First-principles data

C₂H₁₈ZnN₂O₁₂S₂ (space group P-1, no. 2), pressurized to 1 GPa by r2SCAN+D3(BJ) -> electron effective mass 0.79 m₀
C₃H₃FN₂O₃ (space group P2₁/m, no. 11) by r2SCAN+D3(BJ) -> shear modulus (VRH average) 3.91 GPa, aggregate Young's modulus Y (VRH) 10.42 GPa, Poisson's ratio (Hill) 0.334
PbGe₂Cl₆ (space group C2/m, no. 12), uniaxial ε_[100] = -3%, ε_⊥ = 0 by optB88-vdW -> orientationally averaged effective hole mass (harmonic average) 2.024 m₀
AsNS₂F₆ (space group C2/m, no. 12), pressurized to 2 GPa by PET-OMat-S+D3(BJ) (machine-learned potential) -> cell volume per atom 14.5 Å^3/atom
YCu (space group Cmcm) by r²SCAN -> bulk elastic modulus 70 GPa [expt.: YCu (Pm-3m): bulk modulus 70.5 GPa (single crystal, from single-crystal elastic constants)]
La₂NBi (space group P4/nmm, no. 129) by r²SCAN -> E_f -1.53 eV per atom
HfZrCu2Ga2 (space group P-3m1) by r2SCAN+rVV10 -> density of states within about 0.4 eV of the Fermi energy 0.589 states/eV per atom
Sb₃AuO₆ (space group P2/m, no. 10) by r²SCAN -> theoretical lowest direct band-gap energy E_dir 0.830 eV